DFT results

CaSO4 (F-43m), (110) surface, 6.0 Å film by PBE+D4 → conduction band minimum below the vacuum level 2.31 eV
Mg2Zn2SSeTe2 (Pm) by PBEsol → ρ 4.312 g/cm³, mean nearest-neighbour distance 2.491 angstrom, unit cell dimension a 6.943 angstrom, unit cell dimension b 4.155 angstrom, cell length c 7.283 angstrom, lattice angle β of the conventional cell 90.36 °
tin lead germanide (SnPbGe2) (Pm, no. 6) by AM05 (remark: doubtful: it includes the strain energy of another functional's geometry) → formation energy per atom 0.19 eV/atom
La3AgSiS7 (P6_3, no. 173) by PBE → unit cell dimension a 10.49 angstrom, cell length c 5.835 angstrom; vs experimental value: a = 10.39 Å (hexagonal)
tungsten nitride (WN) (P6_3mc, no. 186), (10-10) surface plane, 5.0 Å thick film by PBEsol → mean nearest-neighbour distance 1.907 angstrom, slab thickness d between the centres of the outermost atoms 3.451 angstrom, shortest interatomic distance 1.907 angstrom
indium gallium arsenide (InGa4As5) (Imm2, no. 44), (100) surface plane, 6.2 Å thick film by PBE → γ_surf 0.57 J m⁻²
In3NAs2(100) surface (Imm2, no. 44), 6.0 Å thick film by MACE-MPA-0 (machine-learned potential) → γ_surf 0.51 J m⁻²
NbNO(110) surface (I4_1md, no. 109), 5.6 Å thick film by PET-MAD-S 1.6+D3(BJ) (machine-learned potential) → γ_surf 1.55 J m⁻²
Al3In (I4/mmm), neutral In vacancy, 36-atom cell, In-rich by SevenNet-0 (machine-learned potential) → defect formation enthalpy ΔH_f -0.20 eV
3R-WS2 (R3m, no. 160), isolated sheet, N = 3 layers by PBE0@PBE (remark: doubtful) → ionization potential 5.58 eV; vs experimental value: WS2 (R3m): ionisation energy 5.74 eV (film, 1 layer)
β-Si3N4(0001) surface, 5.9 Å thick film by PBE → conduction band minimum below the vacuum level 3.91 eV; vs experimental value: Si3N4 (amorphous): electron affinity 2.1 eV
indium gallium antimonide (In2GaSb3) (I-4m2, no. 119), (100) surface plane, 9.2 Å thick film by HSE06 → ionization potential 4.92 eV
lithium scandium oxide (LiScO2) (P4_12_12, no. 92) by r²SCAN → volume per atom 12.9 Å3/atom
MgPdO2 (R-3m), (10-10) surface, 3.5 Å film by r²SCAN (remark: doubtful: it includes the strain energy of another functional's geometry) → γ_surf 1.00 J m⁻²
InGaScAlO6 (Cm, no. 8) by PBE → formation energy per atom -2.48 eV/atom
GeSi2(001) surface (C2/m, no. 12), 4.5 Å thick hydrogen-passivated film by HSE06@PBE → computed direct gap E_g,dir 2.648 eV
Ag4Al intermetallic (R-3m, no. 166), (10-11) surface plane, 7.5 Å thick film by r²SCAN → mean nearest-neighbour distance 2.736 angstrom, slab thickness d between the centres of the outermost atoms 6.504 angstrom, shortest interatomic distance 2.655 angstrom
V3Al (Pm-3n), Ga substituting for Al, 1 in 8 by PBE → substitution energy -0.14 eV
Ca3PI3 (Pm-3m), neutral P vacancy, 28-atom cell by r²SCAN → computed largest E_g near the Fermi energy 1.910 eV, computed HOMO-LUMO energy gap ΔE_HL 0.000 eV
rhombohedral BiFeO3 (R3c) by PBE (remark: not the ground state) → magnetic moment per atom 0.78 μB/atom; vs experimental value: BiFeO3 (perovskite): saturation moment per atom 0.01 μB (in a saturating field, 5 K, weak ferromagnetism of canted antiferromagnet, epitaxial film, SQUID magnetometry)
indium gallium sulfide (InGaS2) (P6_3mc, no. 186), isolated sheet, N = 2 layers by PBE+D3(BJ) (remark: doubtful) → conduction band minimum below the vacuum level 4.90 eV
indium gallium aluminum phosphide (InGa3Al2P6) (P1, no. 1) by GFN1-xTB (tight binding) → arithmetic mean of the Voigt and Reuss shear moduli 35.77 GPa, E_Hill 91.93 GPa, highest Γ-point phonon frequency of the simulation cell 395.3 cm-1
ScNbP2Br2 (Pm) by PET-OMAD-S+D3(BJ) (machine-learned potential) → volume per atom 21.5 Å3/atom
indium gallium phosphide (In2Ga3P5) (R3m, no. 160) by PBEsol → unit cell dimension a 3.968 angstrom, cell length c 48.85 angstrom, ρ 4.441 g/cm³, mean nearest-neighbour distance 2.400 angstrom, shortest interatomic distance 2.347 angstrom